Calculated properties

At the PET-OMat-S (machine-learned potential) level, Pt5PdGe2Si (Amm2) shows an E_f of -0.5 eV atom⁻¹. At the mBJ level, Si2CO6 (C222) (remark: doubtful) shows a harmonic average of the effective mass of holes over crystal directions of 3.342 m_e. As measured, unstrained HfO2 (P21/c) has a volume of 11.53 Å³/atom (diffraction). According to PET-OMAD-S (machine-learned potential), t-HfO2 ((001) biaxial strain, ε = +1.5%) has a V/N of 11 A^3/atom. At the PET-OMat-S (machine-learned potential) level, FeCo2Pt (Fm-3m, no. 225) shows an E_f of 0.0 eV atom⁻¹.